r2SCAN run on Cm2H4Te (R-3m, no. 166) finished: volume = 14.7 Å³ per atom
r2SCAN run on B2Ru3Sm (P6/mmm, no. 191) finished: volume = 13.2 Å³ per atom [experiment: volume = 13.26 Å³/atom (diffraction)]
r2SCAN run on F6HgRbSc (P312, no. 149) finished: volume = 19.2 Å³ per atom
r2SCAN run on AgCa3In3Sn2 (P-62m, no. 189) finished: volume = 26.2 Å³ per atom
r2SCAN run on AsCuS2 (R-3, no. 148) finished: volume = 21.4 Å³ per atom
r2SCAN run on Al2Pt2Sr (P4/nmm, no. 129) finished: volume = 19.7 Å³ per atom
r2SCAN run on HgB4O7 (Pmn21) finished: volume = 8.2 Å³ per atom
r2SCAN run on KTl2F7 (Cmmm) finished: volume = 16.5 Å³ per atom